First-principles data

At the hybrid DFT (HSE06) level, trigonal ScGa<sub>2</sub>BN<sub>4</sub> (space group P3m1, trigonal) shows a theoretical band gap of 3.30 eV. According to DFT-PBEsol, monoclinic Pd<sub>2</sub>Ni<sub>2</sub>PtSi<sub>3</sub> (space group Pm, monoclinic) (at the lattice parameters of Pd<sub>2</sub>Ni<sub>2</sub>GeSi<sub>3</sub>) has a theoretical band gap of 0.00 eV. According to DFT (r2SCAN), tetragonal bismuth scandate (space group I4/mcm, tetragonal) has a theoretical band gap of 1.29 eV. At the DFT (LDA) level, orthorhombic Fe<sub>3</sub>Co<sub>3</sub>Pt<sub>2</sub> (space group Pmmm, orthorhombic) (+1.5% strain applied along the [100] axis) shows a theoretical band gap of 0.00 eV. According to hybrid DFT (HSE06), rhombohedral ordered Ga<sub>1.5</sub>Al<sub>0.5</sub>O<sub>3</sub> (space group R3, rhombohedral) has a theoretical band gap of 4.77 eV. Experiment gives Ga1.5Al0.5O3 (alloy, monoclinic beta, C2/m) a band gap of 5.15 eV (film, XPS energy loss onset). At the PBE0@PBE level, rock-salt SrTe (space group Fm-3m) shows a theoretical band gap of 3.20 eV. Experimentally, it has a smallest direct gap of 3.6 eV (optical spectroscopy). According to DFT-PBEsol, trigonal ordered Ga<sub>0.5</sub>Al<sub>0.5</sub>Bi (space group P3m1, trigonal) (+2% isotropic strain within the (0001) plane) has a theoretical band gap of 0.00 eV. At the HSE06@PBE level, orthorhombic tridymite (silica) (space group C222<sub>1</sub>, orthorhombic) (-2% isotropic strain within the (001) plane) shows a theoretical band gap of 7.46 eV. In the lab, unstrained SiO2 (α-quartz, P3121) shows a band gap of 8.9 eV. According to PBE0@PBE, orthorhombic InGaAlP<sub>3</sub> (space group Imm2, orthorhombic) (ε<sub>biax</sub> = +3% in the (001) plane, all other strains zero) has a theoretical band gap of 2.37 eV. According to hybrid DFT (HSE06), trigonal ordered MgS<sub>0.5</sub>Se<sub>0.5</sub> (space group P3m1, trigonal) has a theoretical band gap of 3.89 eV. According to DFT-PBE, orthorhombic ordered Ge<sub>0.5</sub>Si<sub>0.5</sub>O<sub>2</sub> (space group Imm2, orthorhombic) (at 2.5 GPa) has a theoretical band gap of 4.06 eV. According to LDA (VWN), a two-dimensional (2D) nanosheet of chromium(III) oxychloride (isotropic in-plane strain of +1.6%) has a theoretical band gap of 0.49 eV. At the HSE06@PBE level, GaAl2Sb3 (space group P3m1) (-2.4% uniaxial strain along [0001]) shows a theoretical band gap of 0.73 eV. At the PBE0@PBE level, hexagonal YNbN<sub>2</sub>S (space group P-6m2, hexagonal) shows a theoretical band gap of 1.80 eV. According to DFT (r2SCAN), zircon-type thulium vanadate (+2% strain applied along the [110] axis) has a theoretical band gap of 1.36 eV. Experimentally, unstrained TmVO4 (I41/amd) has a band gap of 3.7 eV (optical measurement). At the HSE06@PBE level, Ga4SeS3 (space group P3m1) (+1.2% uniaxial strain along [1-100]) shows a theoretical band gap of 2.03 eV. According to vdW-DF2, trigonal NaAgBr<sub>2</sub> (space group P3m1, trigonal) (at the lattice parameters of NaAgCl<sub>2</sub>) has a theoretical band gap of 2.10 eV. According to SCAN, a two-dimensional (2D) nanosheet of ordered GaSbS<sub>1.5</sub>Te<sub>1.5</sub> has a theoretical band gap of 0.65 eV. At the LAK level, tetragonal In<sub>6</sub>BP<sub>5</sub>As<sub>2</sub> (space group I4mm, tetragonal) shows a theoretical band gap of 0.00 eV. At the hybrid DFT (HSE06) level, orthorhombic lanthanum tantalate (space group Cmmm, orthorhombic) shows a theoretical band gap of 3.88 eV. At the hybrid DFT (HSE06) level, trigonal ordered Sc<sub>0.25</sub>In<sub>0.5</sub>Ga<sub>0.25</sub>N (space group P3m1, trigonal) (+1.2% isotropic strain within the (0001) plane) shows a theoretical band gap of 1.78 eV. At the DFT-PBE level, rhombohedral BaAl<sub>2</sub>ZrO<sub>6</sub> (space group R32, rhombohedral) (at 6 GPa) shows a theoretical band gap of 3.09 eV. According to DFT-PBE, Ge5SiN8 (space group F-43m) (+3% biaxial strain in the (111) plane) has a theoretical band gap of 1.34 eV. According to DFT-PBE, Sc6VTe2 (space group P-62m) has a theoretical band gap of 0.00 eV. According to DFT-PBE, MgNb2O6 (space group P42/mnm) (-0.5% biaxial strain in the (001) plane) has a theoretical band gap of 2.20 eV. Experimentally, unstrained MgNb2O6 (Pbcn) has an optical gap of 4.2 eV (single crystal, 15 K, optical absorption edge). At the DFT (r2SCAN) level, tetragonal TlAlH<sub>4</sub> (space group I4/mcm, tetragonal) shows a theoretical band gap of 0.29 eV. According to HSE06@PBE, tetragonal AlGa<sub>2</sub>As<sub>3</sub> (space group I-4m2, tetragonal) has a theoretical band gap of 1.63 eV. At the DFT-PBE level, ZrNb3Si2Ge2 (space group Pmm2) shows a theoretical band gap of 0.00 eV. At the HSE03 level, cubic barium titanate (space group Pm-3m, cubic) (-3.6% axial strain along [110] at fixed cross-section) shows a theoretical band gap of 2.89 eV. In experiments on unstrained BaTiO3 (Pm-3m), the band gap is 3.41 eV (thermal gap from high-temperature equilibrium conductivity (above 600 C), conductivity minimum vs PO2). According to hybrid DFT (HSE06), orthorhombic Ba<sub>2</sub>ScNbO<sub>6</sub> (space group Pmm2, orthorhombic) (+2.4% isotropic strain within the (010) plane) has a theoretical band gap of 2.77 eV. According to DFT (r2SCAN), tetragonal ordered Zr<sub>0.75</sub>Ti<sub>0.25</sub>O<sub>2</sub> (space group P-4m2, tetragonal) (at 6 GPa) has a theoretical band gap of 2.73 eV. At the DFT-PBEsol level, tetragonal TiCo<sub>2</sub>Al<sub>2</sub> (space group I4mm, tetragonal) (+2% strain applied along the [100] axis) shows a theoretical band gap of 0.00 eV.